Calculated properties

At the MACE-MPA-0 (machine-learned potential) level, scandium tantalum oxide (ScTaO$_4$) in P$\bar{4}$m2 shows a volume per atom of 10.8 Å^3/atom.
According to PBE, L12 AuCu$_3$ in Pm$\bar{3}$m (at 16 GPa) has a volume per atom of 12.4 Å^3/atom. In the lab, AuCu3 (Pm-3m) at ambient pressure shows a volume of 13.08 Å³/atom (diffraction).
According to PBE, Co2Si in P63/mmc (at 3 GPa) has a volume per atom of 10.6 Å^3/atom. Measurements on Co2Si (Pnma) at ambient pressure find a volume of 10.89 Å³/atom (diffraction).
At the PBE+D3(BJ) level, InGaPAs in P3m1 shows a volume per atom of 24.2 Å^3/atom.
According to CHGNet 0.3.0 (machine-learned potential), W2NbCrN4 in P3m1 (+1% biaxial strain in the (0001) plane) has a volume per atom of 10.2 Å^3/atom.
At the r2SCAN+rVV10 level, cadmium lead sulfide (CdPbS$_2$) in P3m1 shows a volume per atom of 29.4 Å^3/atom.
According to PBEsol, manganese selenide (MnSe) in P6$_3$/mmc has a volume per atom of 17.7 Å^3/atom. Measurements on MnSe (P63mc) find a volume of 24.70 Å³/atom (diffraction).
At the PBEsol level, BaCaMg4P4 in P2/m shows a volume per atom of 22.9 Å^3/atom.
According to PBEsol, the Zn-Ag compound ZnAg$_7$ in Pmm2 has a volume per atom of 16.3 Å^3/atom.
According to r2SCAN, HfZrO3Te in Pmm2 has a volume per atom of 18.3 Å^3/atom.
At the GFN1-xTB (tight binding) level, h-BN in P63/mmc shows a volume per atom of 9.2 Å^3/atom. Measurements on it find a volume of 9.04 Å³/atom (diffraction).
According to PET-MAD-S 1.6+D3(BJ) (machine-learned potential), magnesium mercury sulfide (MgHgS$_2$) in P$\bar{4}$m2 has a volume per atom of 23.9 Å^3/atom.
At the MACE-MPA-0 (machine-learned potential) level, titanium aluminum silicide (Ti$_4$AlSi$_3$) in Pm (-0.8% biaxial strain in the (010) plane) shows a volume per atom of 15.0 Å^3/atom.
At the r2SCAN level, Hf$_2$CSi in Imm2 shows a volume per atom of 14.5 Å^3/atom.
According to PBEsol, wurtzite GaP has a volume per atom of 20.6 Å^3/atom. In experiments on GaP (F-43m), the volume is 20.24 Å³/atom (diffraction).
At the SevenNet-l3i5 (machine-learned potential) level, CoAs in Pnma (-3% biaxial strain in the (001) plane) shows a volume per atom of 13.2 Å^3/atom. Experimentally, unstrained CoAs (Pnma) has a volume of 13.52 Å³/atom (diffraction).